Calculated properties

BaLa2O5Zn in #140, gap: HSE06, wavelength: 589, thickness: 500 / an independent-particle absorption spectrum (r²SCAN, shifted to HSE06's gap) / theoretical optical absorption edge minus bandgap 0.71 eV / real refractive index (589 nm) 2.07 / birefringence Δn at 589 nm 0.018
La6Mg23Sb in Fm-3m / r²SCAN / cell volume per atom 26.5 A^3/atom [measured: volume 26.54 Å³/atom (298 K, diffraction)]
CCo2GeY (112) surface in #63 / r²SCAN / electron work function 4.04 eV
L10 NiPt, neutral vacant Ni site / r²SCAN / M_tot(with vacancy) − M_tot(pristine) -0.61 μ_B
CsCl-type LiTl / r²SCAN / magnetic moment per atom 0.00 μ_B/atom
rhombohedral Bi2Te3 in #166 / QSGW with the vertex / QP energy gap at the vertex-corrected QSGW level 0.76 eV / minimum direct band gap from QSGW with vertex corrections 0.76 eV [measured: band gap 0.15 eV (rhombohedral tetradymite, spectroscopy), smallest direct gap 0.18 eV]
CrLaSb3 in #57 / r²SCAN+rVV10 / magnetic moment per atom 0.00 μ_B/atom [measured: net moment 0.322 μB/atom (roughly, in 5 T along the easy axis, at 2 K, by SQUID magnetometry, on a single crystal)]
Li2O16Si5Zn5 in #1, neutral vacant O site, oxygen-rich environment / r²SCAN+U / defect formation energy 5.05 eV
BaSr4O5 in C2/m / HSE / theoretical Eg 4.40 eV
GaSiO3 in P21 / r²SCAN+rVV10 / mass density 3.54 g/cm³ / E_compound − E_competing phases 116 meV atom⁻¹ / cohesion energy 5.71 eV per atom
C16CoTa8Ti7 in #2 / r²SCAN / magnetic moment per atom 0.00 μ_B/atom
Mg3Se2Te in #9 / HSE / theoretical minimum direct energy gap 3.21 eV / bandgap calculated with spin–orbit coupling (SOC) 3.05 eV / mass density 3.47 g/cm³ / E_compound − E_competing phases 16 meV atom⁻¹
Hg2Cd2ZnSe5 in I-4m2, interstitial Ni / the study of a defect (r²SCAN+rVV10, against HSE06's band edges) / energy of formation of the defect with the Fermi energy at the gap centre, in the growth limit that favours it 1.25 eV / formation energy of the interstitial with the Fermi level at midgap, referenced to the pure element 0.96 eV
ordered BeGe0.5Si0.5P2 (110) surface in #82 / band alignment in G0W0 (on r²SCAN's bands) / ionization energy (G0W0) 6.37 eV / depth of the G0W0 conduction band minimum below the vacuum level at the most stable surface 4.58 eV
InS in #194 / optB86b-vdW / heat of formation -0.55 eV per atom [measured: InS (Pnnm): formation enthalpy -140.6 kJ/mol (298 K)]
Fe3Ge in Pm-3m, dilute Cu solute / r²SCAN / ΔH_sol(Cu) 0.39 eV / E_sol(Cu) at the solubility limit 0.39 eV / misfit volume of Cu -5.1 Å³ / excess of the dissolution enthalpy at saturation over its element-referenced value 0.00 eV